[DFT (PBEsol)] MnCoPt6Ni6 (Cm, monoclinic): total magnetic moment per atom = 0.76 μ_B/atom
[DFT (r2SCAN)] Na2BaIrO4 (I-4m2, tetragonal): total magnetic moment per atom = 0.00 μ_B/atom
[OFR2] Ba3Sc2Cr2As2O5 (I4/mmm, tetragonal): total magnetic moment per atom = 0.00 μ_B/atom
[DFT (LDA)] TiCo2Sn (P4/mmm): total magnetic moment per atom = 0.32 μ_B/atom; vs observed: TiCo2Sn (L2_1 Heusler, Fm-3m): saturation moment per atom = 0.4925 μB (5 K, SQUID magnetometry)
[HISS] MnFeZn4 (Immm, orthorhombic): total magnetic moment per atom = 1.09 μ_B/atom
[DFT (r2SCAN)] Fe6InSi (R-3m, rhombohedral), at the lattice parameters of Fe6AlSi: total magnetic moment per atom = 1.73 μ_B/atom
[rMS-RPBEl] Fe2Al3 (I4/mmm) (remark: doubtful): total magnetic moment per atom = 0.00 μ_B/atom
[BEEF-vdW] FeAg2ZnO4 (P2/m, monoclinic), magnetic configuration: parallel: total magnetic moment per atom = 0.25 μ_B/atom
[DFT (r2SCAN)] CeBiO2Te (P2_1/m, monoclinic): total magnetic moment per atom = 0.18 μ_B/atom
[r²SCAN+rVV10] Fe7Ni2 (P-31m): total magnetic moment per atom = 2.35 μ_B/atom
[r²SCAN+rVV10] cubic perovskite TlNiF3 (Pm-3m, cubic), -1% (110) biaxial strain: total magnetic moment per atom = 0.00 μ_B/atom; vs observed: unstrained TlNiF3 (6H, P63/mmc): saturation moment per atom = 0.084 μB (77 K)
[AK13] YbFe2O4 (C2/m, monoclinic) (remark: 4f moments left out): total magnetic moment per atom = 0.00 μ_B/atom